DFT results

formula, space group, system, method, result, experiment
orthorhombic IrPtGeSi, "Pmn2_1, orthorhombic", -, PBEsol, a-axis lattice constant 3.600 Å; lattice constant b 5.487 Å; unit-cell parameter c 6.103 Å; density 13.44 g/cc; avg. NN distance r_NN 2.434 Å, -
monoclinic YScN2, "C2/m, monoclinic", +1.6% uniaxial strain along [100], PBEsol, a-axis lattice constant 11.13 Å; lattice constant b 3.295 Å; unit-cell parameter c 5.725 Å; density 5.206 g/cc; avg. NN distance r_NN 2.289 Å; minimum first-shell coordination distance d_min of Y 2.318 Å, -
trigonal ordered W0.5Mo0.5S1.5Te0.5, "P3m1, trigonal", +2% biaxial strain in the (0001) plane, PBE+D3(BJ), a-axis lattice constant 3.295 Å; unit-cell parameter c 12.43 Å; density 7.155 g/cc; avg. NN distance r_NN 2.475 Å; minimum first-shell coordination distance d_min of W 2.439 Å; largest W–ligand distance in the first coordination shell 2.441 Å, -
rhombohedral Co3GeSnS2, "R-3m, rhombohedral", no spin, PBEsol, a-axis lattice constant 5.110 Å; unit-cell parameter c 12.99 Å; density 7.334 g/cc; avg. NN distance r_NN 2.270 Å, -
GaAlCO, P3m1, +2.4% uniaxial strain along [0001], PBEsol, a-axis lattice constant 3.265 Å; unit-cell parameter c 5.146 Å; density 4.360 g/cc; avg. NN distance r_NN 1.938 Å; minimum first-shell coordination distance d_min of C 1.924 Å; largest C–ligand distance in the first coordination shell 1.943 Å, -
tetragonal NaMgAs, "P4/nmm, tetragonal", +1.2% biaxial strain in the (001) plane, PBE, a-axis lattice constant 4.472 Å; unit-cell parameter c 7.122 Å; density 2.849 g/cc; avg. NN distance r_NN 2.801 Å; minimum first-shell coordination distance d_min of Mg 2.712 Å; largest Mg–ligand distance in the first coordination shell 2.712 Å, "unstrained NaMgAs (P4/nmm): a = 4.417, c = 7.13 Å (diffraction)"
TaNbO5, Pmn21, -0.5% uniaxial strain along [010], LDA, a-axis lattice constant 3.814 Å; lattice constant b 3.848 Å; unit-cell parameter c 12.92 Å; density 6.199 g/cc; avg. NN distance r_NN 1.891 Å; minimum first-shell coordination distance d_min of Nb 1.821 Å, -
tetragonal Li2MnVO5, "P4/nmm, tetragonal", -, PBE+U, a-axis lattice constant 6.558 Å; unit-cell parameter c 4.837 Å, -
orthorhombic TiNbMo2, "Imm2, orthorhombic", -0.75% biaxial strain in the (001) plane, PBE, a-axis lattice constant 3.168 Å; lattice constant b 4.440 Å; unit-cell parameter c 9.279 Å; density 8.464 g/cc; avg. NN distance r_NN 2.714 Å; minimum first-shell coordination distance d_min of Ti 2.729 Å, -
monoclinic In3Ag5S4, "Cm, monoclinic", -, PBEsol, a-axis lattice constant 8.480 Å; lattice constant b 7.166 Å; unit-cell parameter c 10.11 Å; density 5.608 g/cc; avg. NN distance r_NN 2.443 Å; lattice angle β of the conventional cell 102.7 degrees, -
orthorhombic MnCoB2, "Pmn2_1, orthorhombic", +1.6% uniaxial strain along [100], PBE, a-axis lattice constant 3.070 Å; lattice constant b 5.270 Å; unit-cell parameter c 3.999 Å; density 6.956 g/cc; avg. NN distance r_NN 1.974 Å; minimum first-shell coordination distance d_min of Mn 2.124 Å, -
tetragonal TiTaRu2, "P4/mmm, tetragonal", +2% uniaxial strain along [001], PBE, a-axis lattice constant 3.087 Å; unit-cell parameter c 6.436 Å; density 11.67 g/cc; avg. NN distance r_NN 2.693 Å; minimum first-shell coordination distance d_min of Ru 2.675 Å; largest Ru–ligand distance in the first coordination shell 3.345 Å, -